| Compound | Space group | System | Method | Computed band gap [eV] | measured |
|---|---|---|---|---|---|
| rock-salt ScN | Fm-3m | (001) surface, 6.8 Å film | GGA-PBE | 0.2 | bulk ScN (Fm-3m): band gap 0.9 eV |
| SnSSe | I41md | (110) surface, 7.9 Å film | HSE06 hybrid DFT | 1.5 | SnSSe (alloy, P-3m1): band gap 1.59 eV (nanostructure, diffuse reflectance) |